Simulation summary

crystal & space group & system & functional & remark & result & experiment \\
\hline
MgIrRuMnC & Pmmm & - & r²SCAN & not the ground state & volumetric mass density 9.695 g/cm³; average distance from each atom to its closest neighbor 2.176 angstrom; a 3.960 angstrom; lattice parameter b 4.078 angstrom; c-axis lattice parameter 4.078 angstrom; average nearest-neighbor distance at the 2-coordinate Mn site 1.980 angstrom & - \\
YBa2Ag3O6 & P4/mmm & - & HSE & doubtful: it includes the strain energy of another functional's geometry & formation enthalpy -1.61 eV/atom & - \\
Sn3S & Pmm2 & - & DFT-LDA & - & volume per atom 25.7 Å3/atom & - \\
LaYZn2Ga2 & P-3m1 & - & SevenNet-l3i5 (machine-learned potential) & - & stiffness matrix element C44 24.15 GPa; Hill-averaged Poisson ratio 0.341; longitudinal sound velocity v_l (polycrystalline) 3.990 km s⁻¹; v_t (polycrystal) 1.960 km s⁻¹; Debye temperature from elastic constants 233.5 K & - \\
MnCo4Ni4 & I4/mmm & - & GGA-PBEsol & - & volume per atom 10.6 Å3/atom & - \\
CsSbTe2 & R3m & - & PBE0 & - & calculated VBM–CBM gap 1.74 eV & - \\
InAs & Cmcm & - & LAK & - & electronic density of states near the Fermi level (within about 0.4 eV) 0.343 states/eV per atom & - \\
ordered Mg0.25Cd0.75TiBi & Amm2 & - & PET-OMat-S (machine-learned potential) & - & formation enthalpy -0.10 eV/atom & - \\
SbGa3Se6 & P21/m & at the lattice parameters of SbAs3Se6 & r2SCAN+D3(BJ) & - & average distance from each atom to its closest neighbor 2.453 angstrom; mean first-shell distance at the Ga site 2.628 angstrom & - \\
C4H8N2S2 & C2/c & - & r2SCAN+D3(BJ) & - & calculated VBM–CBM gap 3.83 eV & - \\
AgSbS16F6 & C2/c & at 1 gigapascals & r2SCAN+D3(BJ) & - & volume per atom 20.1 Å3/atom & AgSbS16F6 (C2/c) at ambient pressure: volume = 21.92 Å³/atom (diffraction) \\
Lu2NiZnO6 & C2/m & - & PET-OMat-S (machine-learned potential) & - & lowest optical phonon frequency at Γ (imaginary shown as negative) -74.86 cm-1 & - \\
Ge8H24N6NiO4 & P-1 & - & mBEEF & - & total magnetic moment per atom 0.05 μB/atom & - \\
Zr3S3Se2Te & P3m1 & +0.8% isotropic strain within the (0001) plane & HSE06+D3(BJ) & - & calculated VBM–CBM gap 0.00 eV & - \\
cubic BaMoO3 & - & - & RPA@r2SCAN & - & formation enthalpy -2.57 eV/atom & formation enthalpy = -1228 kJ/mol (cubic perovskite, powder, 298.15 K, oxygen bomb calorimetry) \\
Rh3AgCu2Al2 & Pmmm & +0.8% uniaxial strain along [010] & AM05 & - & electronic density of states near the Fermi level (within about 0.2 eV) 0.371 states/eV per atom & - \\